DFT results

Calculations on SnGe2S3 (P-3m1) with SevenNet-l3i5 (machine-learned potential) (remark: without LO-TO splitting) yield a top optical phonon of 256 cm⁻¹.
With PBEsol, we obtain for GeNiSi (F-43m) (-1% biaxial strain in the (001) plane) a density of states within about 0.2 eV of the Fermi level of 0.327 states/eV per atom, a mean Fermi velocity of 7.510 10⁵ m/s, an energy relative to the unstrained cell of 1.100 meV/atom and a mean in-plane stress, positive in tension of -1.371 GPa.
With MACE-MPA-0 (machine-learned potential), we obtain for Pt2FeMn (Pmmm) (+0.8% uniaxial strain along [010]) an energy relative to the unstrained cell of 0.103 meV/atom and a uniaxial stress, positive in tension of 0.297 GPa.
With LDA, we obtain for AlB7N8 (Imm2) (at 8 GPa) a theoretical band gap of 2.7 eV.
With PBE, we obtain for NaLiI6O16 (P-4) (remark: doubtful) a mean electron mass of 1.29 electron masses.
Calculations on CoFeVGe (F-43m) (-0.75% uniaxial strain along [111]) with PBEsol yield a net moment of 0.5 μB per atom. Measurements on unstrained CoFeVGe (alloy, Im-3m) find a saturation moment per atom of 0.4481 μB (100 K, magnetization isotherm to 3 T).
Calculations on Co3Pd3FeMn (P2/m) (+4.5% biaxial strain in the (010) plane, other dimensions held) with PBEsol yield a mean distance to the nearest neighbour of 2.631 Å, a shortest distance from Fe to its first shell of neighbours of 2.639 Å and a longest distance from Fe to its first shell of neighbours of 2.743 Å.
With PBE, we obtain for aluminum antimonide (R-3m) a density of states within about 0.2 eV of the Fermi level of 0.538 states/eV per atom, a mean Fermi velocity of 13.11 10⁵ m/s, an elastic constant C11 of 48.53 GPa, an elastic constant C12 of 58.44 GPa, an elastic constant C13 of 56.72 GPa and an elastic constant C33 of 51.01 GPa.
Calculations on TiO2 (Fd-3m) (at 1.5 GPa) with revPBE yield a mean electron mass of 0.92 electron masses. When TiO2 (anatase, I41/amd) at ambient pressure is measured, the electron mass is 1 m_e (smallest effective mass, slightly oxygen-deficient).
With PBEsol, we obtain for Ag6InSn (P4/mmm) a density of states within about 0.2 eV of the Fermi level of 0.305 states/eV per atom.
Calculations on AlScYN3 (Imm2) with PBE yield a hole mass (harmonic mean over directions) of 0.385 m_e.
With PBEsol+D3(BJ), we obtain for ordered GaSe0.75S0.25 (P3m1) a mean electron mass of 0.14 electron masses.